First-principles data

Within HSE06, Ga4TiO8 in C2/m is found to have a theoretical least direct gap of 4.32 eV, a theoretical band gap with spin-orbit coupling of 4.31 eV, a density of 5.21 g/cm³ and an energy above competing phases of 2 meV/atom. Sn3RbAs3 in Pnma was studied in HSE06, where its theoretical least direct gap equals 1.41 eV, its theoretical band gap with spin-orbit coupling equals 1.36 eV, its density equals 4.90 g/cm³ and its energy above competing phases equals -66 meV/atom. Rb4OBr2 in I4/mmm was studied in HSE06, where its theoretical least direct gap equals 1.71 eV. Within HSE06, NaOCN (sodium cyanate) in R3m is found to have a theoretical least direct gap of 6.19 eV. Sb2AsS2 in C2/m was studied in HSE06, where its theoretical least direct gap equals 0.84 eV. Within HSE06, Y2Ge2O7 (yttrium pyrogermanate) in P41212 is found to have a theoretical least direct gap of 5.83 eV. Within HSE06, ScSI in Pmmn is found to have a theoretical least direct gap of 2.66 eV. Within HSE06, InCdLiSe3 in Cm is found to have a theoretical least direct gap of 2.04 eV. AuRbSeS2 in C2/c was studied in HSE06, where its theoretical least direct gap equals 2.70 eV and its theoretical band gap with spin-orbit coupling equals 2.47 eV. Experiment gives Ga2Sr3As4 (C2/c) a density of 4.847 g/cm³ (single crystal, 200 K, calculated from X-ray cell). Ga2Sr3As4 in C2/c was studied in HSE06, where its theoretical least direct gap equals 1.46 eV, its theoretical band gap with spin-orbit coupling equals 1.31 eV, its density equals 4.77 g/cm³ and its energy above competing phases equals -6 meV/atom. Within HSE06, PtK2C2 in P-3m1 is found to have a theoretical least direct gap of 1.68 eV. Experiment gives InN (P63mc) a band gap of 0.7 eV (photoluminescence). wurtzite InN in P63mc was studied in HSE06, where its theoretical least direct gap equals 0.67 eV and its theoretical band gap with spin-orbit coupling equals 0.67 eV. InHoTe2 in R-3m was studied in HSE06 (remark: 4f levels left out), where its theoretical least direct gap equals 1.31 eV. Rb4BiGaI10O30 in C2 was studied in r2SCANh, where its theoretical least direct gap equals 4.47 eV, its theoretical band gap with spin-orbit coupling equals 4.18 eV, its density equals 4.89 g/cm³ and its energy above competing phases equals 18 meV/atom. Within HSE06, antiperovskite K3OBr is found to have a theoretical least direct gap of 2.15 eV and a theoretical band gap with spin-orbit coupling of 2.14 eV. Hg2MgTe3 in Cc was studied in HSE06, where its theoretical least direct gap equals 1.05 eV and its theoretical band gap with spin-orbit coupling equals 0.77 eV. In the lab, Sm2Ti2O7 (Fd-3m) shows a band gap of 3.5 eV. pyrochlore samarium dititanate was studied in HSE06 (remark: 4f levels left out), where its theoretical least direct gap equals 4.49 eV. Experimentally, RuSbTe (P21/c) has a band gap of 0.5 eV. Within HSE06, arsenopyrite-type RuSbTe in P21/c is found to have a theoretical least direct gap of 1.27 eV and a theoretical band gap with spin-orbit coupling of 1.08 eV. PbSrGeO5 in P-1 was studied in r2SCAN, where its theoretical least direct gap equals 2.09 eV. Sn2Hg3Ag4Se9 in Cm was studied in HSE06, where its theoretical least direct gap equals 0.30 eV. Within r2SCANh, LaIrO3 in Pnma is found to have a theoretical least direct gap of 2.00 eV, a density of 9.96 g/cm³ and an energy above competing phases of 36 meV/atom. CdZnS2 in P-4m2 was studied in HSE06, where its theoretical least direct gap equals 2.58 eV and its theoretical band gap with spin-orbit coupling equals 2.56 eV. Measurements on CoSiO3 (Pbca) find a density of 4.222 g/cm³ (orthopyroxene). CoSiO3 (cobalt metasilicate) in Pbca was studied in HSE06, where its theoretical least direct gap equals 4.34 eV, its density equals 4.16 g/cm³ and its energy above competing phases equals 16 meV/atom. HoKO2 in R-3m was studied in HSE06 (remark: 4f levels left out), where its theoretical least direct gap equals 5.67 eV and its theoretical band gap with spin-orbit coupling equals 5.53 eV.